* Al3PtCo2Zr3 [P-62m, No. 189], Co-site Ru, 1/6 substitution: SevenNet-0 (machine-learned potential) substitution energy -0.4 eV
* zirconium sulfocarbide MAX phase, (11-20) face, film 8.5 angstroms in thickness: LDA (remark: doubtful: it includes the strain energy of another functional's geometry) surface energy 2.7 J/m2
* Nb2RuSi2 [C2/m], neutral Si vacancy, 30-atom cell: HSE06 calculated gap between filled and empty levels 0.000 eV
* AgAu2Y3 [P4/mmm, No. 123]: v2-sregTM density of states within about 0.4 eV of the Fermi level 0.751 states/eV per atom
* molybdenum digermanide [P6222, No. 180]: rSCAN volume 15 Å³/atom [measured: MoGe2 (Pnma): volume = 15.65 Å³/atom (diffraction)]
* Al4Ir5Hf [P4/mmm, No. 123], (110) face, film 6.3 angstroms in thickness: HSE06 (remark: doubtful: it includes the strain energy of another functional's geometry) surface energy 2.5 J/m2
* VMo4Si10 [I4/mmm], Sb substituting for Si (site 5 of 5), 10% Sb: HSE12s density of states within about 0.4 eV of the Fermi level 0.095 states/eV per atom
* TiIr4Al5 [P4/mmm]: PBEsol formation energy -0.8 eV/atom
* Zn2CdMgO4 [P-42m, No. 111], neutral vacancy on the Cd sublattice, supercell size: 32 atoms: LDA net spin moment of the cell 2 μB, largest spin moment on one atom 0.346 μB
* Rb2SeBr4 [I4/mmm], Te substituting for Br, 1 in 16: HSE06 calculated widest gap near the Fermi level 1.473 eV, calculated gap between filled and empty levels 1.473 eV, net spin moment of the cell 1 μB, largest spin moment on one atom 0.301 μB
* SnZrTe4 [Imma, No. 74], neutral vacancy on the Te sublattice (next to 2 Sn and 1 Zr), relative to the pure elements, supercell of 24 atoms: PBEsol formation energy 0.7 eV
* Ga10Al6PSe13S2 [Pm], close pair: r2SCAN+D4 (remark: doubtful) interaction energy of the pair (negative for attraction) -0.159 eV
* NiAuSn4 [P4/mmm]: HSE06 (remark: doubtful: it includes the strain energy of another functional's geometry) formation energy -0.1 eV/atom
* BiSn2Ga2 [P4/mbm, No. 127], (100) face, film 12.8 angstroms in thickness: HSE06 calculated band gap 0.0 eV
* Zn2BaSb2 [Pnma, No. 62]: r²SCAN formation energy -0.7 eV/atom
* AgPdY2 [Fm-3m, No. 225]: AM05 density of states within about 0.4 eV of the Fermi level 0.737 states/eV per atom
* CaAl2Si2-type Mg2BaAs2, (11-20) face, film 13.4 angstroms in thickness: HSE06 ionization potential 4.4 eV
* CoFe2Mn2 [I4/mmm, No. 139], neutral B interstitial, supercell size: 25 atoms: r²SCAN (remark: doubtful) largest shift of a host atom 0.354 Å
* Mo4VGe3 [I4/mcm, No. 140]: PBEsol volume 14 Å³/atom
* ZrMo3C2N2 [C2/m], (010) surface, 7.4 Å film: PBEsol surface energy 2.8 J/m2
* stannite-type copper zinc tin selenide, Cu-site Li, 1/10 substitution: HSE06 substitution energy -1.6 eV
* Bi2RuSc6 [P-62m, No. 189], neutral vacancy on the Sc sublattice (12-fold site), relative to the pure elements, supercell of 27 atoms: r2SCAN+SOC (remark: doubtful: it includes the strain energy of another functional's geometry) formation energy 2.0 eV
* Al5RhZr [P4/mmm, No. 123], Al-site Zn (12-fold site), 5% Zn-doped: r²SCAN lattice constant a 4.173 Å, lattice constant c 6.744 Å, mean distance from the doped site to its 12 nearest neighbours 2.905 Å, change in volume per atom -0.360 %
* TlCs2Sb [Imm2, No. 44], (100) face, film 6.9 angstroms in thickness: r2SCAN+D3(BJ)-ATM+SOC (remark: doubtful: the gap is so narrow that the bands may be crossed or inverted) calculated smallest direct gap 0.057 eV